Within DFT (LDA), Nb₂GeC in P3m1, #156 is found to have a density of states at the Fermi level of 0.773 states/eV per atom and a mean Fermi velocity of 2.728 10⁵ m/s.

Within optB88-vdW, delta-WN in P6̄m2, #187 is found to have a density of states at the Fermi level of 0.518 states/eV per atom and a mean Fermi velocity of 6.951 10⁵ m/s.

ZrVC2 in P4/mmm was studied in DFT-PBE, where its density of states at the Fermi level equals 0.506 states/eV per atom and its mean Fermi velocity equals 3.888 10⁵ m/s.

TaV₂MoCN₃ in P3m1, #156 was studied in DFT (r2SCAN), where its density of states at the Fermi level equals 0.258 states/eV per atom.

Within DFT (r2SCAN), PtPdIr₂Si₄ in Pm, #6 is found to have a density of states at the Fermi level of 0.132 states/eV per atom.

PtNiSi₂ in Pmc2₁, #26 (-2.25% biaxial strain in (001), no Poisson relaxation) was studied in DFT-PBE, where its density of states at the Fermi level equals 0.224 states/eV per atom, its energy relative to the unstrained cell equals 18.16 meV/atom and its mean in-plane stress, positive in tension equals -9.944 GPa.

Within DFT (r2SCAN), VRuO₄ in Cmmm, #65 (+1.2% uniaxial strain parallel to [001]) is found to have a density of states at the Fermi level of 0.626 states/eV per atom.

TaNbS₈ in P422, #89 was studied in DFT-PBE, where its density of states at the Fermi level equals 0.229 states/eV per atom, its shear modulus (Hill average) equals 52.32 GPa, its Young's modulus (Hill average) equals 125.7 GPa, its elastic constant C11 equals 162.6 GPa, its elastic constant C12 equals 33.53 GPa and its elastic constant C13 equals 16.02 GPa.

rock-salt TiN (at a pressure of 12 GPa) was studied in DFT-PBE, where its density of states at the Fermi level equals 0.408 states/eV per atom and its mean Fermi velocity equals 7.323 10⁵ m/s.

Within DFT-PBE, Ga2Se3 in R-3c (at 1 GPa) is found to have a density of states at the Fermi level of 0.023 states/eV per atom.

PbGeAs₂ in R3m, #160 was studied in PBE+D3(BJ), where its density of states at the Fermi level equals 0.156 states/eV per atom and its mean Fermi velocity equals 3.728 10⁵ m/s.

Within DFT (r2SCAN), RuCoNi in I4mm, #107 is found to have a density of states at the Fermi level of 1.066 states/eV per atom, a mean Fermi velocity of 3.704 10⁵ m/s, a spin polarisation near the Fermi level of -4.44 % and a largest spin moment on one atom of 1.952 μB.

Within DFT-PBE, gamma-TiCu (+1% equibiaxial strain in (100)) is found to have a density of states at the Fermi level of 0.627 states/eV per atom and a mean Fermi velocity of 3.908 10⁵ m/s.

SnPbGe₂ in P4̄m2, #115 was studied in DFT-PBE, where its density of states at the Fermi level equals 0.103 states/eV per atom.

Within vdW-DF2, Li2PdIn in F-43m is found to have a density of states at the Fermi level of 0.408 states/eV per atom and a mean Fermi velocity of 8.172 10⁵ m/s.

RuCoPtSi₆ in I4mm, #107 was studied in DFT-PBEsol, where its density of states at the Fermi level equals 0.381 states/eV per atom.

Within LDA+SOC, Cu3Au-type PdCu₃ (remark: doubtful) is found to have a density of states at the Fermi level of 0.410 states/eV per atom and a mean Fermi velocity of 6.619 10⁵ m/s.

Al in Fm-3m was studied in DFT-PBEsol, where its density of states at the Fermi level equals 0.414 states/eV per atom, its mean Fermi velocity equals 14.31 10⁵ m/s, its shear modulus (Hill average) equals 30.66 GPa, its Young's modulus (Hill average) equals 81.88 GPa, its elastic constant C11 equals 117.2 GPa and its elastic constant C12 equals 65.57 GPa. Measurements on Al (Fm-3m) find a shear modulus of 25 GPa (fcc, 298 K), a Young's modulus of 71 GPa (face-centered cubic), a C11 of 108 GPa (fcc) and a C12 of 60.41 GPa (single crystal, 300 K).

Ba2TiNbSe6 in P-3m1 was studied in DFT (r2SCAN), where its density of states at the Fermi level equals 0.115 states/eV per atom.

Within DFT-PBEsol, CuCoPtNi in Pmmm, #47 (+1.5% equibiaxial strain in (100)) is found to have a density of states at the Fermi level of 1.350 states/eV per atom, a mean Fermi velocity of 2.499 10⁵ m/s, a spin polarisation near the Fermi level of -68.18 % and a largest spin moment on one atom of 1.794 μB.

CoRuSi₄ in P4/mmm, #123 was studied in AM05, where its density of states at the Fermi level equals 0.413 states/eV per atom.

Within TPSS, InGaAsN in I2₁2₁2₁, #24 is found to have a density of states at the Fermi level of 0.009 states/eV per atom.

Within DFT-PBE, MgCuZn2O4 in P-42m is found to have a density of states at the Fermi level of 0.781 states/eV per atom, a spin polarisation near the Fermi level of -100 % and a largest spin moment on one atom of 0.567 μB.

Within LAK, PbSiGeC in R3m, #160 is found to have a density of states at the Fermi level of 0.042 states/eV per atom.

fluorite-type NiSi₂ was studied in DFT-PBEsol, where its density of states at the Fermi level equals 0.291 states/eV per atom and its mean Fermi velocity equals 6.713 10⁵ m/s.

Within revTPSS, Sr₂NbPbO₆ in P4/mmm, #123 (at a pressure of 12 GPa) is found to have a density of states at the Fermi level of 0.062 states/eV per atom.

WNbS₂Te₂ in P3m1, #156 (-1% uniaxial strain parallel to [112̄0]) was studied in rev-vdW-DF2, where its density of states at the Fermi level equals 0.848 states/eV per atom, its energy relative to the unstrained cell equals 0.991 meV/atom and its uniaxial stress, positive in tension equals -1.388 GPa.

Within PW91, ThCr2Si2-type BaNi₂As₂ is found to have a density of states at the Fermi level of 0.738 states/eV per atom.

Within DFT-PBE, WC-type VN in P6̄m2, #187 is found to have a density of states at the Fermi level of 0.129 states/eV per atom and an energy relative to the rocksalt structure of -197.2 meV/atom.

Within DFT-PBE, MgTiAgTl in F4̄3m, #216 is found to have a density of states at the Fermi level of 0.703 states/eV per atom, a mean Fermi velocity of 2.604 10⁵ m/s, a shear modulus (Hill average) of 31.00 GPa, a Young's modulus (Hill average) of 81.87 GPa, an elastic constant C11 of 98.62 GPa and an elastic constant C12 of 64.56 GPa.

Within DFT-PBEsol, Fe₂CoNi in P4/mmm, #123 is found to have a density of states at the Fermi level of 1.081 states/eV per atom, a mean Fermi velocity of 3.103 10⁵ m/s, a spin polarisation near the Fermi level of -41.86 % and a largest spin moment on one atom of 2.539 μB.

Within WC, HfZrCSe in R3m (+2.4% biaxial strain in the (0001) plane, other dimensions held) (remark: doubtful: the smearing may have much effect on the result) is found to have a density of states at the Fermi level of 0.227 states/eV per atom.